Computed values

copper gallium bromide CuGaBr<sub>4</sub>, two-dimensional crystal | HSE | theoretical E<sub>g</sub> 1.77 eV
nickel silicide NiSi in P6<sub>3</sub>/mmc | GGA-PBE | formation energy per atom -0.40 eV per atom [expt.: NiSi (Pnma): formation enthalpy -86.3 kJ/mol]
GeCO<sub>4</sub> in C2 | LDA | formation energy per atom -1.52 eV per atom
alpha-quartz SiO<sub>2</sub>, at 3 GPa | r²SCAN | theoretical E<sub>g</sub> 6.85 eV [expt.: SiO2 (P3221) at ambient pressure: optical gap 9.65 eV (low-loss EELS onset)]
ordered Sn<sub>0.25</sub>Si<sub>0.75</sub>O<sub>2</sub> in Cmmm | GGA-PBEsol | ρ<sub>calc</sub> 5.128 g cm⁻³ | average nearest-neighbor distance ⟨d<sub>NN</sub>⟩ 1.814 Å | cell length a 6.058 Å | lattice constant b 6.229 Å | c-axis length 5.679 Å | average Sn-site bond length (6 nearest neighbors) 2.005 Å
cubic perovskite ZrBaO<sub>3</sub>, [111] axis strained uniaxially by +1% | GGA-PBEsol | volume per atom 14.7 Å^3/atom [expt.: unstrained ZrBaO3 (Pm-3m): volume 14.73 Å³/atom (diffraction)]
ordered Ge<sub>0.25</sub>Si<sub>0.75</sub>O<sub>2</sub> in Fmm2, at 12 GPa | r²SCAN | conduction-band effective mass 0.66 m0
gamma-Li<sub>3</sub>PO<sub>4</sub> | mBJ (remark: doubtful) | directional harmonic mean hole mass ⟨1/m<sub>h</sub>*⟩⁻¹ 5.334 m0
cesium nickel oxide Cs<sub>2</sub>NiO<sub>2</sub> in I4/mmm, in the unit cell of Rb<sub>2</sub>NiO<sub>2</sub> | MACE-MPA-0 (machine-learned potential) | bulk modulus B 45 GPa
ordered Sc<sub>0.75</sub>Ga<sub>0.25</sub>N in C2/m | r²SCAN | volume per atom 11.0 Å^3/atom
RuCuAl2 in P4/mmm, -3% biaxial strain in the (100) plane | LDA | average DOS within approximately ±0.2 eV of the Fermi level 0.286 states/eV per atom | avg. Fermi velocity v<sub>F</sub> 6.824 10⁵ m/s | strain energy E<sub>s</sub> 20.30 meV per atom | average of the two in-plane principal stresses (tension taken as positive) -8.782 GPa
HfTi2NbO8 in Imm2 | r²SCAN | theoretical E<sub>g</sub> 0.00 eV
Mg2CuO3 in Immm, +1.6% uniaxial strain along [010] | GGA-PBE | volume per atom 9.7 Å^3/atom
Ge2SeCTe5 in P3m1 | r²SCAN+rVV10 (remark: doubtful: the average over energy may be far from the value at the Fermi level itself, and can even change the other way) | average DOS within approximately ±0.2 eV of the Fermi level 0.177 states/eV per atom
Au2Pb in Fd-3m, -2% biaxial strain in the (001) plane | r²SCAN | lowest q = 0 optical phonon frequency ν<sub>opt</sub> (minus sign if imaginary) -27.39 1/cm
cerium ruthenium aluminum oxide Ce<sub>2</sub>RuAlO<sub>6</sub> in P4/mmm, at 10 GPa | GGA-PBEsol (remark: doubtful) | average DOS within approximately ±0.2 eV of the Fermi level 1.265 states/eV per atom
niobium tungsten sulfide NbWS<sub>4</sub>, two-dimensional crystal, in the unit cell of NbWSe<sub>4</sub> | PBE+SOC | average DOS within approximately ±0.2 eV of the Fermi level 0.389 states/eV per atom
hafnium vanadium silicide HfV<sub>3</sub>Si<sub>4</sub> in Pmm2 | GGA-PBEsol | average DOS within approximately ±0.2 eV of the Fermi level 0.623 states/eV per atom
MgPd6Au in P4/mmm, +4.5% biaxial strain in the (110) plane, other dimensions held | vdW-DF-C09 | average DOS within approximately ±0.2 eV of the Fermi level 1.038 states/eV per atom
RbF in Fm-3m | GGA-PBE | volume per atom 23.0 Å^3/atom [expt.: volume 22.43 Å³/atom (diffraction)]
chromium molybdenum nitride CrMoN<sub>2</sub> in P-3m1 | GGA-PBE (remark: doubtful) | volume per atom 9.1 Å^3/atom
MgTiO3 in P4mm | LDA | volume per atom 11.7 Å^3/atom [expt.: MgTiO3 (R-3): volume 10.25 Å³/atom (diffraction)]
ordered In<sub>0.75</sub>Ga<sub>0.25</sub>Se in P3m1, biaxially strained by -2% in the (0001) plane | r²SCAN | theoretical lowest direct band-gap energy E<sub>dir</sub> 1.128 eV
Pt<sub>6</sub>Ge<sub>2</sub>Si in P-6 | SCAN | volume per atom 14.8 Å^3/atom
Sr-In-Sn-Pb compound Sr<sub>2</sub>In<sub>2</sub>SnPb in P3m1, in the unit cell of Sr<sub>2</sub>In<sub>2</sub>GaPb | GGA-PBEsol | average DOS within approximately ±0.2 eV of the Fermi level 0.313 states/eV per atom
ScBAl<sub>2</sub>N<sub>4</sub> in Pm | PW91 | volume per atom 10.2 Å^3/atom
tantalum tungsten sulfide TaWS<sub>4</sub>, two-dimensional crystal | optB88-vdW | work function 5.97 eV
Zn<sub>5</sub>Cd<sub>2</sub>S<sub>6</sub>Se in R3m | Stillinger-Weber (force field) | lowest q = 0 optical phonon frequency ν<sub>opt</sub> (minus sign if imaginary) 32.81 1/cm
CuGaTe2 in R3m | r²SCAN | average DOS within approximately ±0.2 eV of the Fermi level 0.152 states/eV per atom | avg. Fermi velocity v<sub>F</sub> 3.872 10⁵ m/s | ΔE relative to I-42d 60.22 meV per atom
yttrium scandium nitride YSc<sub>4</sub>N<sub>5</sub> in I4/m, biaxially strained by -2% in the (110) plane | GGA-PBEsol | lowest q = 0 optical phonon frequency ν<sub>opt</sub> (minus sign if imaginary) 158.2 1/cm
scandium indium oxide ScInO<sub>3</sub> in C2/m | GGA-PBE (remark: doubtful: it includes the strain energy of another functional's geometry) | formation energy per atom -2.45 eV per atom
Hg<sub>6</sub>S<sub>2</sub>Se<sub>3</sub>Te in P3m1 | PET-MAD-S 1.6 (machine-learned potential) (remark: without LO-TO splitting) | highest-frequency Γ mode without LO–TO splitting 245 1/cm